{"compound": "Ge2BiSbTe5", "space_group": "#8", "system": "(010) slab, 6.2 Å thick", "method": "HSE06", "remark": "doubtful: differences from other cells or methods may come from unequal k-meshes, smearings or other settings", "calculated bandgap [eV]": 1.1}
{"compound": "hcp Ni", "system": "(10-10) slab, 8.6 Å thick", "method": "PBE", "mean nearest-neighbour (NN) spacing [Å]": 2.435, "z_max − z_min of the slab's atomic positions [Å]": 6.926, "separation of the closest pair of atoms [Å]": 2.411}
{"compound": "Nb2Ta3C5", "space_group": "#139", "method": "MACE-MPA-0 (machine-learned potential)", "formation energy per atom [eV atom⁻¹]": -0.6}
{"compound": "diamond-cubic Ge", "space_group": "#227", "system": "(110) slab, hydrogen-terminated film, 10.2 Å thick", "method": "AM05", "ionisation energy [eV]": 4.3}
{"compound": "BaScO2I", "space_group": "C2/c", "method": "HSE03", "calculated max. energy gap near EF [eV]": 3.950, "calculated ε(lowest unoccupied) − ε(highest occupied) [eV]": 3.950}
{"compound": "Cu2AgNi", "space_group": "#164", "method": "PBE", "average DOS within approximately ±0.2 eV of the Fermi level [states/eV per atom]": 0.583, "mean Fermi speed [10⁵ m/s]": 5.041}
{"compound": "Al3PN2", "space_group": "#36", "method": "PBE", "a-axis lattice constant [Å]": 10.21, "unit cell dimension b [Å]": 5.811, "cell length c [Å]": 5.384, "crystallographic density Dx [g/cc]": 2.909, "mean nearest-neighbour (NN) spacing [Å]": 1.998, "separation of the closest pair of atoms [Å]": 1.923}
{"compound": "FeBiO2S", "space_group": "#99", "system": "neutral F interstitial, supercell of 30 atoms", "method": "PBE", "remark": "doubtful", "M_tot per cell [μB]": 0.255, "largest local magnetic moment (spin contribution) [μB]": 3.334}
{"compound": "Pt2GeSi", "space_group": "P21/m", "system": "(010) surface, 3.7 Å film", "method": "PBE", "γ_surf [J/m^2]": 0.9}
{"compound": "TaNbW2S8", "system": "I substituting for S (next to 1 Nb, 1 Ta and 1 W) in a sheet, 1 in 24", "method": "PBE", "remark": "doubtful", "work function Φ [eV]": 5.5}
{"compound": "TiCs2Ge3O9", "space_group": "#176", "system": "neutral Ge monovacancy, 30-atom supercell, referenced to the pure elements", "method": "MACE-MPA-0 (machine-learned potential)", "formation enthalpy [eV]": 10.0}
{"compound": "rock-salt NiO", "experiment": "volume 9.08 Å³/atom (diffraction)", "method": "PET-OMat-S (machine-learned potential)", "remark": "not the ground state", "average volume per atom [Å^3/atom]": 9}
{"compound": "willemite-II Si3N4", "space_group": "#220", "system": "C substitutional on N, C doping level: 6.25%", "method": "PBE", "M_tot per cell [μB]": 1, "largest local magnetic moment (spin contribution) [μB]": 0.222}
{"compound": "Ag7Ca2", "space_group": "#63", "method": "SCAN", "calculated bandgap [eV]": 0.0}
{"compound": "Nb2AsP", "space_group": "Imm2", "system": "(010) surface, 5.1 Å film", "method": "PBE", "remark": "doubtful: it includes the strain energy of another functional's geometry", "γ_surf [J/m^2]": 2.5}
{"compound": "TiHf3N4", "space_group": "#65", "method": "PBE", "a-axis lattice constant [Å]": 6.320, "unit cell dimension b [Å]": 8.954, "cell length c [Å]": 3.173}